Calculated properties

| compound | space group | case | theory | remark | result | measured |
|---|---|---|---|---|---|---|
| TaWSSe₃ | P3m1, No. 156 | (0001) plane strained biaxially by +0.75% | PBE+D3(BJ) | - | volume 20.2 Å³/atom | - |
| RuWN2 | R-3m | - | PBE | - | density of states within about 0.2 eV of the Fermi level 0.594 states/eV per atom; mean Fermi velocity 5.455 10⁵ m/s | - |
| SrPd₂As₂ | P4/nmm, No. 129 | - | SCAN | - | density of states within about 0.2 eV of the Fermi level 0.474 states/eV per atom | - |
| HfZrMoN₃ | P3m1, No. 156 | (0001) plane strained biaxially by +1.2% | LDA | - | strain normal to the (0001) plane -0.912 % | - |
| V₆GaAl₅ | C2/m, No. 12 | - | PET-OMAD-S (machine-learned potential) | doubtful: it relaxed to a cell whose proportions differ from the given one's by over 8% | volume 13.8 Å³/atom | - |
| rock-salt CaS | Fm-3m | -1.2% biaxial strain in the (111) plane | mBJ | doubtful | computed band gap 0.50 eV | unstrained CaS (Fm-3m): band gap 4.5 eV |
| WMoN₂ | Pmm2, No. 25 | (010) plane strained biaxially by -1% | PBE | - | density of states within about 0.2 eV of the Fermi level 0.493 states/eV per atom; mean Fermi velocity 5.791 10⁵ m/s; energy relative to the unstrained cell 4.072 meV/atom; mean in-plane stress, positive in tension -6.596 GPa | - |
| cadmium metastannate (CdSnO₃) | C2/m, No. 12 | +1.2% strain applied along the [010] axis | PBE | - | volume 14.5 Å³/atom | - |
| In₃As₂Sb | I-4m2, No. 119 | - | PBEsol | - | lowest optical phonon at the zone centre (negative if imaginary) 38.81 cm⁻¹ | - |
| Ga₂PAs | Pmn2₁, No. 31 | (001) plane strained biaxially by -2% | PBEsol | - | hole mass (harmonic mean over directions) 0.154 m_e; energy relative to the unstrained cell 7.147 meV/atom; mean in-plane stress, positive in tension -2.744 GPa | - |
| B2 RuAl | Pm-3m | -1.2% biaxial strain in the (001) plane | LDA | - | density of states within about 0.2 eV of the Fermi level 0.766 states/eV per atom; mean Fermi velocity 5.710 10⁵ m/s | - |
| SrMn₂As₂ | P-3m1, No. 164 | (0001) plane strained biaxially by -2% | PBEsol | not the ground state | net moment 0.91 μB/atom | - |
| La₂Rh₂Cd | P4/mbm, No. 127 | - | r2SCAN | - | density of states within about 0.2 eV of the Fermi level 0.633 states/eV per atom | - |
| Rh3Pb2Se2 | R-3m | - | r2SCAN | - | volume 20.1 Å³/atom | - |
| Ni₃In₃Sn₂ | Pmm2, No. 25 | - | PBEsol | - | density of states within about 0.2 eV of the Fermi level 0.443 states/eV per atom | - |
| Na₂F | P-3m1, No. 164 | - | PBE | doubtful: the cell isn't fully relaxed | volume 20.4 Å³/atom | - |